{"formula": "B2 ScAg", "sg": "Pm-3m", "xc": "PBE", "density of states within about 0.2 eV of the Fermi level [states/eV per atom]": 0.854, "Drude plasma energy (mean over directions) [eV]": 4.798, "resistivity times mean free path, ρλ (mean over directions) [10⁻¹⁶ Ω m²]": 10.77}
{"formula": "bcc Li", "case": "-1.5% biaxial strain in the (111) plane", "xc": "PBEsol", "density of states within about 0.2 eV of the Fermi level [states/eV per atom]": 0.480, "mean Fermi velocity [10⁵ m/s]": 8.331, "Drude plasma energy (mean over directions) [eV]": 6.765, "Drude plasma energy (in the basal plane) [eV]": 6.795, "Drude plasma energy (along c) [eV]": 6.706, "resistivity times mean free path, ρλ (mean over directions) [10⁻¹⁶ Ω m²]": 9.277, "expt.": "unstrained Li (Im-3m): plasma energy = 6.4 eV (Drude fit to optical data)"}
{"formula": "tetragonal N4TiZr3", "sg": "P4/mmm, no. 123", "xc": "PBE", "density of states within about 0.2 eV of the Fermi level [states/eV per atom]": 0.379}
{"formula": "tetragonal NRuW", "sg": "P4/nmm, no. 129", "case": "on the lattice of ZrWN", "xc": "LAK", "density of states within about 0.2 eV of the Fermi level [states/eV per atom]": 0.908}
{"formula": "CSTi2 MAX phase", "xc": "r2SCAN", "density of states within about 0.2 eV of the Fermi level [states/eV per atom]": 0.258}
{"formula": "trigonal NWZr", "sg": "P3m1, no. 156", "case": "on the lattice of ZrWC", "xc": "WC", "density of states within about 0.2 eV of the Fermi level [states/eV per atom]": 0.392, "mean Fermi velocity [10⁵ m/s]": 5.754}
{"formula": "VH2", "sg": "Fm-3m", "case": "on the lattice of NbH2", "xc": "r2SCAN", "density of states within about 0.2 eV of the Fermi level [states/eV per atom]": 0.392, "mean Fermi velocity [10⁵ m/s]": 3.697, "spin polarisation near the Fermi level [%]": 28.44, "largest spin moment on one atom [μB]": 1.713}
{"formula": "3R-CaSi2", "sg": "R-3m, no. 166", "case": "-2.4% uniaxial strain along [1-100]", "xc": "PBEsol", "density of states within about 0.2 eV of the Fermi level [states/eV per atom]": 0.242, "mean Fermi velocity [10⁵ m/s]": 4.156, "Drude plasma energy (mean over directions) [eV]": 2.535, "resistivity times mean free path, ρλ (mean over directions) [10⁻¹⁶ Ω m²]": 38.60, "energy relative to the unstrained cell [meV/atom]": 4.435, "uniaxial stress, positive in tension [GPa]": -2.786}
{"formula": "trigonal Sb2SrZn2", "sg": "P-3m1, no. 164", "case": "+3% biaxial strain in the (0001) plane", "xc": "r2SCAN", "remark": "doubtful", "density of states within about 0.2 eV of the Fermi level [states/eV per atom]": 0.041}
{"formula": "TiWN", "sg": "P4/nmm", "xc": "PBE", "density of states within about 0.2 eV of the Fermi level [states/eV per atom]": 0.882}
{"formula": "L12 YPt3", "sg": "Pm-3m", "xc": "LDA", "density of states within about 0.2 eV of the Fermi level [states/eV per atom]": 0.692}
{"formula": "orthorhombic CNbSiW", "sg": "Pmm2, no. 25", "xc": "r2SCAN", "density of states within about 0.2 eV of the Fermi level [states/eV per atom]": 0.430, "mean Fermi velocity [10⁵ m/s]": 4.180, "Drude plasma energy (mean over directions) [eV]": 4.385, "resistivity times mean free path, ρλ (mean over directions) [10⁻¹⁶ Ω m²]": 14.11}
{"formula": "delta-AuSn", "case": "+0.8% biaxial strain in the (11-20) plane", "xc": "PBEsol", "density of states within about 0.2 eV of the Fermi level [states/eV per atom]": 0.332, "mean Fermi velocity [10⁵ m/s]": 11.38, "Drude plasma energy (mean over directions) [eV]": 7.302, "resistivity times mean free path, ρλ (mean over directions) [10⁻¹⁶ Ω m²]": 11.13, "energy relative to the unstrained cell [meV/atom]": 0.953, "mean in-plane stress, positive in tension [GPa]": 0.798}
{"formula": "Pd", "case": "+0.75% biaxial strain in the (001) plane", "xc": "PBE", "density of states within about 0.2 eV of the Fermi level [states/eV per atom]": 2.128, "mean Fermi velocity [10⁵ m/s]": 2.927, "Drude plasma energy (mean over directions) [eV]": 7.422, "Drude plasma energy (in the basal plane) [eV]": 7.410, "Drude plasma energy (along c) [eV]": 7.446, "resistivity times mean free path, ρλ (mean over directions) [10⁻¹⁶ Ω m²]": 4.071, "expt.": "unstrained Pd (Fm-3m): plasma energy = 5.46 eV (Drude fit by eye to infrared optical constants), plasma energy = 6.5 eV (crystalline, Drude fit)"}
{"formula": "cubic Ga2LiRh", "sg": "Fm-3m, no. 225", "xc": "revTPSS", "density of states within about 0.2 eV of the Fermi level [states/eV per atom]": 0.360, "mean Fermi velocity [10⁵ m/s]": 8.595}
{"formula": "SiSn", "sg": "R-3m", "xc": "PBEsol", "density of states within about 0.2 eV of the Fermi level [states/eV per atom]": 0.244, "mean Fermi velocity [10⁵ m/s]": 4.735, "shear modulus (Hill average) [GPa]": 20.19, "Young's modulus (Hill average) [GPa]": 53.83, "elastic constant C11 [GPa]": 70.32, "elastic constant C12 [GPa]": 38.25}
{"formula": "tetragonal AuCu", "sg": "P4/mmm, no. 123", "case": "on the lattice of NiCu", "xc": "LDA", "density of states within about 0.2 eV of the Fermi level [states/eV per atom]": 0.184, "mean Fermi velocity [10⁵ m/s]": 13.73}
{"formula": "Y2C", "sg": "R-3m", "case": "+4.5% biaxial strain in the (0001) plane, other dimensions held", "xc": "PBEsol", "density of states within about 0.2 eV of the Fermi level [states/eV per atom]": 1.067, "mean Fermi velocity [10⁵ m/s]": 1.921, "Drude plasma energy (mean over directions) [eV]": 2.199, "Drude plasma energy (in the basal plane) [eV]": 2.509, "Drude plasma energy (along c) [eV]": 1.384, "resistivity times mean free path, ρλ (mean over directions) [10⁻¹⁶ Ω m²]": 18.92}
{"formula": "tetragonal AgCo2W", "sg": "P4/mmm, no. 123", "xc": "LDA", "density of states within about 0.2 eV of the Fermi level [states/eV per atom]": 1.302, "mean Fermi velocity [10⁵ m/s]": 2.150}
{"formula": "cubic CHf", "sg": "Fm-3m, no. 225", "case": "on the lattice of TaC", "xc": "SCAN", "density of states within about 0.2 eV of the Fermi level [states/eV per atom]": 0.122}
{"formula": "InGa2PBi2", "sg": "I-4m2", "xc": "WC", "density of states within about 0.2 eV of the Fermi level [states/eV per atom]": 0.146}
{"formula": "Mo", "case": "+1.6% biaxial strain in the (001) plane", "xc": "PW91", "density of states within about 0.2 eV of the Fermi level [states/eV per atom]": 0.660, "mean Fermi velocity [10⁵ m/s]": 7.535, "Drude plasma energy (mean over directions) [eV]": 8.354, "Drude plasma energy (in the basal plane) [eV]": 8.311, "Drude plasma energy (along c) [eV]": 8.440, "resistivity times mean free path, ρλ (mean over directions) [10⁻¹⁶ Ω m²]": 6.178, "expt.": "Mo (Im-3m): product of resistivity and mean free path = 7.7 10⁻¹⁶ Ω m² (film, 295 K, by Fuchs' model, Fuchs-Sondheimer fit of resistivity against thickness); unstrained Mo (Im-3m): plasma energy = 7.2 eV (295 K, Drude fit)"}
{"formula": "hexagonal CHfRuW", "sg": "P-6m2, no. 187", "xc": "r²SCAN+SOC", "density of states within about 0.2 eV of the Fermi level [states/eV per atom]": 0.444}
{"formula": "PbHg2", "sg": "P6/mmm", "xc": "PBEsol", "density of states within about 0.2 eV of the Fermi level [states/eV per atom]": 0.344, "mean Fermi velocity [10⁵ m/s]": 10.95, "shear modulus (Hill average) [GPa]": 6.23, "Young's modulus (Hill average) [GPa]": 17.99, "elastic constant C11 [GPa]": 67.43, "elastic constant C12 [GPa]": 61.34}
{"formula": "rock-salt TiC", "sg": "Fm-3m", "case": "+1.12% shear strain between [110] and [001]", "xc": "PBEsol", "density of states within about 0.2 eV of the Fermi level [states/eV per atom]": 0.150, "mean Fermi velocity [10⁵ m/s]": 5.504, "Drude plasma energy (mean over directions) [eV]": 3.583, "resistivity times mean free path, ρλ (mean over directions) [10⁻¹⁶ Ω m²]": 23.62, "energy relative to the unstrained cell [meV/atom]": 0.651, "shear stress [GPa]": 1.890}
{"formula": "CaNiH3", "sg": "Pm-3m", "xc": "r2SCAN", "density of states within about 0.2 eV of the Fermi level [states/eV per atom]": 0.164}
{"formula": "cubic AgMo3", "sg": "Pm-3m, no. 221", "case": "on the lattice of Mo3Ni", "xc": "PBEsol", "density of states within about 0.2 eV of the Fermi level [states/eV per atom]": 0.548, "mean Fermi velocity [10⁵ m/s]": 6.941}
{"formula": "C49-Si2Ti", "xc": "LDA", "density of states within about 0.2 eV of the Fermi level [states/eV per atom]": 0.258}
{"formula": "tetragonal CNTaTi", "sg": "P4/mmm, no. 123", "xc": "LDA", "density of states within about 0.2 eV of the Fermi level [states/eV per atom]": 0.330, "mean Fermi velocity [10⁵ m/s]": 8.161}
{"formula": "hexagonal HfN4Zr3", "sg": "P-6m2, no. 187", "xc": "r2SCAN", "density of states within about 0.2 eV of the Fermi level [states/eV per atom]": 0.285, "shear modulus (Hill average) [GPa]": 161.5, "Young's modulus (Hill average) [GPa]": 402.2, "elastic constant C11 [GPa]": 517.1, "elastic constant C12 [GPa]": 146.4, "elastic constant C13 [GPa]": 121.7}
{"formula": "AlCTi2 MAX phase", "sg": "P63/mmc, no. 194", "xc": "r2SCAN", "density of states within about 0.2 eV of the Fermi level [states/eV per atom]": 0.321}
{"formula": "B2 CoGa", "sg": "Pm-3m, no. 221", "xc": "PBE", "density of states within about 0.2 eV of the Fermi level [states/eV per atom]": 0.584, "mean Fermi velocity [10⁵ m/s]": 2.614, "Drude plasma energy (mean over directions) [eV]": 4.227, "resistivity times mean free path, ρλ (mean over directions) [10⁻¹⁶ Ω m²]": 13.97}